Simulation summary

formula  symmetry  case  lab value  functional  result
Bi2Se  P-3m1  -  -  SevenNet-l3i5 (machine-learned potential)  volume 32 Å3/atom
Sr2TiSnO6  I4/m  under uniaxial strain of -0.8% in the [001] direction  -  PBEsol  mean transverse strain ε_trans 0.244 %
La2Fe4Si3Sb  P4mm  -  -  PBE  magnetization M 0.0 μB/atom
Ir2FeSn  Fm-3m  -  -  PET-OMat-S (machine-learned potential)  E_form 0.1 eV/atom
YScSi2O7  C2  biaxially strained by -2% in the (001) plane  -  PBE  distance from Si to its farthest first-shell neighbor 1.646 Å; strain perpendicular to the (001) plane 2.091 %
antiperovskite Ca3SnO  Pm-3m  under uniaxial strain of +0.75% in the [001] direction  -  r²SCAN+rVV10  strain energy per atom 0.495 meV/atom; σ_uniaxial (tensile > 0) 0.838 GPa
Be2Mn  P6_3/mmc  +1.6% equibiaxial strain in (0001), other strain components zero  -  PBEsol  theoretical band gap 0.0 eV
InGaN2  P3m1  -  In0.5Ga0.5N (alloy, wurtzite, P63mc): band gap = 1.75 eV (film, 295 K, optical absorption)  PBEsol  theoretical band gap 0.0 eV